Compound  Space group  System  measured  Method  Remark  Theoretical energy band gap [eV]
triclinic H12CuGeN2O6  P-1, triclinic  -  -  HSE06  -  3.9
CaSrZr2O6  P4/mmm  at 3 GPa  -  BLYP  -  3.3
orthorhombic ordered Sn0.25Si0.75O2  Immm, orthorhombic  -3% biaxial strain in the (001) plane, other dimensions held  -  PBE  -  4.1
L12 NbRh3  -  on the lattice of HfRh3  -  PBE  -  0.0
hexagonal CdHgPF  P-6m2, hexagonal  -  -  revPBE+D3(BJ)  -  0.0
Cs2AgSbCl6  P4/mmm  -  -  HSE06  -  0.0
W4S3O5  -  2D sheet  -  PBE0@PBE  -  2.8
stishovite (SiO2)  P4_2/mnm, tetragonal  -  optical gap = 8.75 eV (single crystal, 290 K, optical absorption threshold)  PBE0  -  8.1
monoclinic ordered Sn0.5Si2.5Ge2C  Pm, monoclinic  -1.5% biaxial strain in the (001) plane  -  PBEsol  -  0.0
tetragonal ordered NaCl0.5Br0.5  P4/mmm, tetragonal  -  -  r2SCAN  -  3.8
cubic Cs3Sb  Fm-3m, cubic  at 2 GPa  Cs3Sb (phase not stated) at ambient pressure: band gap = 1.6 eV (direct)  GW (G0W0@PBE)  -  1.5
cubic Sn3In  Pm-3m, cubic  -  -  PBE  -  0.0
AlN  -  -  band gap = 6.02 eV (298 K, direct)  PBEsol0  -  6.3
trigonal LuScO3  P3m1, trigonal  -  -  GW (G0W0@PBE)  doubtful  4.5
orthorhombic GeSi11  Pmm2, orthorhombic  +2% uniaxial strain along [010]  -  LDA  -  0.2
trigonal Ti3Ta3Al2C4  P-3m1, trigonal  +2.4% biaxial strain in the (0001) plane  -  WC  -  0.0
t-HfO2  -  +1% uniaxial strain along [001]  unstrained HfO2 (amorphous): band gap = 5.7 eV (electron energy loss spectroscopy)  GW (G0W0@PBE)  -  6.3
trigonal ZrSiC2  P3m1, trigonal  -  -  HSE06  -  1.9
tetragonal CuMnSb  I-4m2, tetragonal  -  CuMnSb (F-43m): band gap = 0 eV (a metal, no gap)  PBE  -  0.0
PbGe3Se4  Cm  -2% biaxial strain in the (010) plane  -  HSE06  -  0.3
rhombohedral ordered Ga0.75Al0.25P  R3m, rhombohedral  +6.75% shear strain between [1-100] and [11-20]  -  PBE  -  1.0
trigonal ordered Ga0.75In0.25P  P3m1, trigonal  -  -  r2SCAN  -  1.3
tetragonal ordered As0.5Sb0.5Ta0.25Nb0.75Ge  I4mm, tetragonal  -  -  r2SCAN+rVV10  -  0.0
Hf3SiO8  Immm  -2.25% biaxial strain in the (100) plane  -  LDA  -  2.7
orthorhombic CuZnAlP2  Pmmm, orthorhombic  -  -  PBE+D3(BJ)  -  0.0
ZrCo6Ge6  P6/mmm  +0.8% biaxial strain in the (11-20) plane  -  PBE+SOC  -  0.0
Sc4AlN5  I4/mmm  at 7.5 GPa  -  HSE06  -  1.0
hexagonal perovskite RbNiCl3  -  -1% biaxial strain in the (0001) plane  -  PBEsol  -  0.8
tetragonal ordered W0.75Mo0.25O3  I4mm, tetragonal  -0.8% uniaxial strain along [110]  -  HSE06@PBE  -  2.0
rhombohedral ordered ZnSn0.5Si0.25Ge0.25O3  R3, rhombohedral  at 10 GPa  -  HSE06@PBE  -  3.8
cubic ordered BaZr0.5Ti0.5O3  Fm-3m, cubic  on the lattice of Pb2ZrTiO6  unstrained BaZr0.5Ti0.5O3 (alloy, Pm-3m): band gap = 3.3 eV (diffuse reflectance)  PBE  -  2.5
A-type Y2O3  P-3m1  +3% shear strain between [11-20] and [0001]  unstrained Y2O3 (Ia-3): band gap = 5.6 eV (approximate value)  PBE  -  4.2